Calculated properties

formula; space group; case; functional; remark; result; observed
Hf1 Mg4 Pt5; P4/mmm, no. 123; -; r2SCAN meta-GGA; -; E_hull 48 meV atom⁻¹; -
Cu1 Nb2 Se12 Tl3; P21/c, no. 14; at the r2SCAN+rVV10 geometry; G0W0 and the Wannier-Mott model, for the lowest exciton, which may be dark or indirect; with the binding by the Wannier–Mott model; calculated optical bandgap 1.63 eV; -
Ga1 Pt2 Sn1; P-6m2, no. 187; -; r2SCAN meta-GGA; -; "platinum electric field gradient (Vzz) -27.1 ×10²¹ V/m²; platinum electric field gradient (EFG) asymmetry parameter 0.00"; -
wolframite InTaO4; P2/c, no. 13; Ta self-interstitial (Ta_i), at the chemical potential limit most favorable to the defect; r²SCAN with HSE06 band edges; further charges may be stable; ΔHf (EF = E_VBM + Eg/2) 0.98 eV; -
Ia-3 Tm2O3(110) on Fm-3m PbSe(110); -; -; r²SCAN+rVV10 with HSE06 band edges; "4f levels left out; this method missed its lab check"; CBM of the film relative to the substrate 2.99 eV; -
Pt2Ag8Au; C2/m; -; r2SCAN meta-GGA; -; "platinum electric field gradient (Vzz) 4.63 ×10²¹ V/m²; platinum electric field gradient (EFG) asymmetry parameter 0.01; gold electric field gradient (Vzz) 1.75 ×10²¹ V/m²; gold electric field gradient (EFG) asymmetry parameter 0.47; absolute value of the nuclear quadrupole coupling constant of gold 23.1 MHz; highest Au NQR frequency 12.0 MHz"; -
Au1 Bi1 In4 Se8; R3m, no. 160; -; r²SCAN+rVV10; -; "gold electric field gradient (Vzz) -7.91 ×10²¹ V/m²; gold electric field gradient (EFG) asymmetry parameter 0.00"; -
CeEuO2Br2; P4mm; -; r²SCAN+rVV10; -; occupied Ce 4f band center relative to the Fermi level -1.53 eV; -
C2 Co1 La1 Mn1; I-4m2, no. 119; -; r2SCAN meta-GGA; -; maximum spin wave speed c_max 33 km/s; -
vertical Bi2Te3/MoSSe heterostructure of monolayers; -; -; r²SCAN+rVV10 with HSE06 band edges; this method failed a lab check: barrier for holes; VBM of the bottom layer relative to the top layer -0.015 eV; -
Fe9 V2 Zr1; R-3m, no. 166; -; r²SCAN+SOC; -; "magneto-crystalline anisotropy energy density K_MCA -0.091 MJ/m³; MAE -0.0083 meV per magnetic atom"; -
Ca1 N1 Ni1; P4/mmm, no. 123; -; r2SCAN meta-GGA; -; mean atomic volume 14.8 A^3/atom; Ca1 N1 Ni1 (P42/mmc): volume = 14.98 Å³/atom (diffraction)